We ran SevenNet-l3i5+D3(BJ) (machine-learned potential) on Ga4AlSb5 (R3m) (remark: without LO-TO splitting) and found that its highest optical phonon frequency at Γ is 302 1/cm.

When TaNbC2 (P-6m2) is calculated with SevenNet-l3i5 (machine-learned potential) (remark: without LO-TO splitting), the highest optical phonon frequency at Γ is 723 1/cm.

When In3P2As (I-4m2) is calculated with SevenNet-l3i5 (machine-learned potential) (remark: without LO-TO splitting), the highest optical phonon frequency at Γ is 322 1/cm.

We ran DFT (PBE) on BaAl2P2 (P63/mmc) (remark: without LO-TO splitting) and found that its highest optical phonon frequency at Γ is 409 1/cm.

When Ge5SSeTe3 (Cm) is calculated with SevenNet-l3i5 (machine-learned potential) (remark: without LO-TO splitting), the highest optical phonon frequency at Γ is 232 1/cm.

When TaNb3Ru4 (Cmmm) is calculated with PET-MAD-S 1.6 (machine-learned potential) (remark: without LO-TO splitting), the highest optical phonon frequency at Γ is 251 1/cm.

We ran DFT (PBE) on In2GaSb3 (Imm2) (remark: without LO-TO splitting) and found that its highest optical phonon frequency at Γ is 193 1/cm.

When LuScSbBi (R3m) is calculated with DFT (PBE) (remark: without LO-TO splitting), the highest optical phonon frequency at Γ is 207 1/cm.

When GeSSe (P3m1) is calculated with RPBE+D3 (remark: without LO-TO splitting), the highest optical phonon frequency at Γ is 352 1/cm.

When RbC8 (P6/mmm) is calculated with MACE-MPA-0 (machine-learned potential) (remark: without LO-TO splitting), the highest optical phonon frequency at Γ is 1356 1/cm. In experiments on RbC8 (Fddd), the highest zone-centre phonon is 1490 cm⁻¹ (4 K, Raman).

We ran DFT (PBE) on Fe2PtNi9 (P-3m1) (remark: without LO-TO splitting) and found that its highest optical phonon frequency at Γ is 279 1/cm.

When AlBCO (P3m1) is calculated with rev-vdW-DF2 (remark: without LO-TO splitting), the highest optical phonon frequency at Γ is 990 1/cm.

When NiAgIn3 (P3m1) is calculated with MACE-MPA-0 (machine-learned potential) (remark: without LO-TO splitting), the highest optical phonon frequency at Γ is 178 1/cm.

We ran PET-OMat-S (machine-learned potential) on SnSi2CGe2 (Imm2) (remark: without LO-TO splitting) and found that its highest optical phonon frequency at Γ is 759 1/cm.

We ran DFT (PBEsol) on Sn2Sb2Te5 (Cm) (remark: without LO-TO splitting) and found that its highest optical phonon frequency at Γ is 134 1/cm.

We ran DFT (PBEsol) on Mo6C5 (C2/m) (remark: without LO-TO splitting) and found that its highest optical phonon frequency at Γ is 768 1/cm.

When Sb2OTe2 (C2/m) is calculated with SevenNet-l3i5+D3(BJ) (machine-learned potential) (remark: without LO-TO splitting), the highest optical phonon frequency at Γ is 520 1/cm.

When Y3C2Br (P-3m1) is calculated with PET-OMat-S (machine-learned potential) (remark: without LO-TO splitting), the highest optical phonon frequency at Γ is 514 1/cm.

We ran DFT (PBEsol) on Co3Ni (P4/mmm) (remark: without LO-TO splitting) and found that its highest optical phonon frequency at Γ is 260 1/cm.

We ran PET-MAD-S 1.6 (machine-learned potential) on VMoGe4 (P21/m) (remark: without LO-TO splitting) and found that its highest optical phonon frequency at Γ is 342 1/cm.

We ran DFT-LDA on Zr2O2STe (P21) (remark: without LO-TO splitting) and found that its highest optical phonon frequency at Γ is 526 1/cm.

We ran DFT (PBE) on IrCo2 (P-3m1) (remark: without LO-TO splitting) and found that its highest optical phonon frequency at Γ is 281 1/cm.

When Ni2GeSi (P21/m) is calculated with DFT (PBEsol) (remark: without LO-TO splitting), the highest optical phonon frequency at Γ is 389 1/cm.

When Cs2O6BrCl (Cm) is calculated with MACE-MPA-0 (machine-learned potential) (remark: without LO-TO splitting), the highest optical phonon frequency at Γ is 921 1/cm.